O6SnSr2Zr in Fm-3m, #225
functional: HSEsol
theoretical lowest direct band-gap energy E_dir: 5.814 eV

MoPb2 in P6222
functional: PET-OMAD-S (machine-learned potential)
remark: without LO-TO splitting
highest optical phonon frequency at Γ: 158 cm⁻¹

ordered GaAs0.6Sb0.4 in R3m, #160, pressurized to 4 GPa
functional: GGA-PBEsol
theoretical Eg: 0.00 eV
measured: GaAs0.6Sb0.4 (alloy, F-43m): band gap 0.95 eV (298 K, E0 transition; flash-evaporated films and bulk samples, optical measurement)

Zn2Hg2Se3Te in Pm
functional: LDA
volume: 26.5 Å³ per atom

H2O3Te in P1, #1
functional: rev-vdW-DF2
remark: doubtful
reciprocal of the direction-averaged inverse hole effective mass: 2.428 m₀

ordered Ba0.5Sr0.5TiO3 in P4/mmm, #123, uniaxial ε_[001] = +1.5%, ε⊥ = 0
functional: PET-OMAD-S (machine-learned potential)
lowest q = 0 optical phonon frequency ν_opt (minus sign if imaginary): -206.9 cm⁻¹

MgSnO2 in I4mm
functional: SevenNet-l3i5+D3(BJ) (machine-learned potential)
volume: 16.8 Å³ per atom

ferroelectric orthorhombic hafnia, +1% strain applied along the [100] axis
functional: LDA
volume: 10.8 Å³ per atom
measured: unstrained HfO2 (P21/c): volume 11.53 Å³/atom (diffraction)

ordered Pb2Si0.5Ge2.5 in Imm2, #44
functional: GGA-PBE
volume: 30.9 Å³ per atom

cobalt(II) telluride in P6_3/mmc, #194
functional: LDA
E_form: 0.02 eV/atom
measured: formation enthalpy -39 kJ/mol (298 K)

GaO4YZn in R3m, #160
functional: GGA-PBEsol
volume: 12.2 Å³ per atom

MoNbPt6 in P-6m2, #187, +2% strain applied along the [0001] axis
functional: r2SCAN+rVV10
DOS within ~0.2 eV of EF: 0.514 states/eV per atom